Computed values

orthorhombic WMoNi2 (space group #25) (-0.8% (100) biaxial strain) was studied in DFT-PBEsol, where its computed band gap equals 0.0 eV. hexagonal CaAgAs (space group #194) was studied in DFT (LDA), where its computed band gap equals 0.0 eV. orthorhombic AgCuIn2 (space group #25) was studied in LAK, where its computed band gap equals 0.0 eV. A sheet of Ga2Ge2S5 was studied in DFT (LDA), where its computed band gap equals 0.0 eV. Within HSE06@PBE, antimonselite (Sb2Se3) is found to have a computed band gap of 1.3 eV. Experimentally, Sb2Se3 (Pnma) has a band gap of 1.2 eV (300 K). ζ-Mn2N (space group #60) (-1.2% uniaxial deformation along [001]) was studied in DFT-PBEsol, where its computed band gap equals 0.0 eV. Within HSEsol, trigonal AlBN2 (space group #156) (-1% uniaxial deformation along [11-20]) is found to have a computed band gap of 5.3 eV. Within DFT (LDA), hexagonal MoTe2 (under an applied pressure of 0.5 GPa) is found to have a computed band gap of 0.5 eV. In the lab, MoTe2 (2H, P63/mmc) at ambient pressure shows a band gap of 1.0 eV. monoclinic PdNi3Si4 (space group #6) (under uniaxial strain of +3.6% in the [001] direction, other dimensions fixed) was studied in DFT (r2SCAN), where its computed band gap equals 0.0 eV. Within DFT (LDA), rhombohedral Co3PdSi4 (space group #146) is found to have a computed band gap of 0.0 eV. Within DFT-PBEsol, LaNi5 (space group P6/mmm) (on the lattice of LuNi5) is found to have a computed band gap of 0.0 eV. When unstrained LaNi5 (P6/mmm) is measured, the band gap is 0 eV (a metal, no gap). cubic CuPdNiGa (space group #216) was studied in PW91, where its computed band gap equals 0.0 eV. monoclinic GaAlO3 (space group #8) (+2% uniaxial deformation along [001]) was studied in HSE06@PBE, where its computed band gap equals 4.9 eV. Experiment gives GaAlO3 (alloy, R-3c) a band gap of 6.45 eV (film, XPS energy-loss onset). Within r2SCANh, monoclinic Ta2O4S (space group #12) is found to have a computed band gap of 0.7 eV. cubic Sn5Si3 (space group #215) was studied in DFT (LDA) (remark: doubtful: so small a gap may close between the k-points), where its computed band gap equals 0.1 eV. Ta3Al5 (space group Pmmm) (+2% biaxial strain in the (001) plane, other dimensions held) was studied in LAK, where its computed band gap equals 0.0 eV. HCdOBr (space group P63mc) (on the lattice of HCdOCl) was studied in HSE06@PBE, where its computed band gap equals 2.7 eV. Within DFT-PBE, wurtzite InP is found to have a computed band gap of 0.4 eV. In the lab, InP (P63mc) shows a band gap of 1.42 eV (nanostructure, 300 K, photoluminescence). Within r2SCANh, ZrCoBi (space group F-43m) is found to have a computed band gap of 1.6 eV. Within DFT-PBEsol, tetragonal MnTaNbO6 (space group #102) (same cell size and shape as MgTaNbO6) is found to have a computed band gap of 0.5 eV. Within DFT-PBEsol, Li4AsH (space group I41/a) is found to have a computed band gap of 0.9 eV. Y2TaNbO8 (space group P2) was studied in DFT-PBE, where its computed band gap equals 3.6 eV. TiAl2 (space group P-3m1) was studied in DFT (r2SCAN), where its computed band gap equals 0.0 eV. Within RPBE+D3, cubic BaCl2 (space group Fm-3m) is found to have a computed band gap of 5.8 eV.